Simulation summary

hexagonal YSi2 by GGA-PBEsol → atomic volume 18.6 Å^3/atom [lab value: volume = 17.71 Å³/atom (diffraction)]
orthorhombic Pb2ZrTiO6 (Amm2), +1% uniaxial deformation along [100] by GGA-PBEsol → atomic volume 13.5 Å^3/atom